{"formula": "orthorhombic LaPdZn2Si (010) surface", "sg": "Imm2, orthorhombic", "case": "film thickness 8.6 Å", "xc": "DFT (PBEsol)", "WF [eV]": 3.5}
{"formula": "Cd5HgS3Se3", "sg": "Cm", "xc": "Stillinger-Weber (force field)", "mean atomic volume [Å³ per atom]": 26}
{"formula": "triclinic SnSi5", "sg": "P1, triclinic", "case": "Ga_Si (site 8 of 10), 1 out of 30", "xc": "HSE06 hybrid DFT", "remark": "doubtful: it includes the strain energy of another functional's geometry", "substitution energy E_sub [eV]": 0.5}
{"formula": "cadmium germanium diphosphide chalcopyrite", "xc": "DFT-LDA", "computed widest band gap in the vicinity of the Fermi level [eV]": 0.658, "computed gap between the highest occupied and lowest unoccupied levels [eV]": 0.658, "experimental value": "band gap 1.8 eV"}
{"formula": "SnZnSSe", "sg": "R3m", "xc": "DFT-LDA", "remark": "without LO-TO splitting", "top zone-centre optical mode [cm⁻¹]": 342}
{"formula": "orthorhombic La2Ir2Ni (100) surface", "sg": "Immm, orthorhombic", "case": "film thickness 4.3 Å", "xc": "HSE06 hybrid DFT", "WF [eV]": 2.5}
{"formula": "monoclinic La6NSe3S2 (010) surface", "sg": "C2/m, monoclinic", "case": "film thickness 18.4 Å", "xc": "r2SCAN meta-GGA", "near-Fermi-level density of states (DOS, window half-width ≈ 0.2 eV) [states/eV per atom]": 0.501}
{"formula": "ZrTiSeTe3", "sg": "Pm", "xc": "MS1", "near-Fermi-level density of states (DOS, window half-width ≈ 0.4 eV) [states/eV per atom]": 0.346}
{"formula": "monoclinic Ti3In2Se6", "sg": "C2/m, monoclinic", "xc": "HSE06 hybrid DFT", "near-Fermi-level density of states (DOS, window half-width ≈ 0.4 eV) [states/eV per atom]": 0.494}
{"formula": "scheelite calcium wolframate", "xc": "HSE06 hybrid DFT", "computed electronic band gap [eV]": 5.7}
{"formula": "orthorhombic SiC (carborundum)", "sg": "Amm2, orthorhombic", "case": "(010) slab, film thickness 12.6 Å", "xc": "DFT-LDA", "WF [eV]": 4.5, "experimental value": "SiC (hexagonal (listed as wurtzite), P63mc): work function 4.4 eV"}
{"formula": "cubic TiMnIrSn (110) surface", "sg": "F-43m, cubic", "case": "film thickness 6.5 Å", "xc": "r2SCAN+rVV10", "remark": "doubtful: it includes the strain energy of another functional's geometry", "E_surf [J/m2]": 1.4}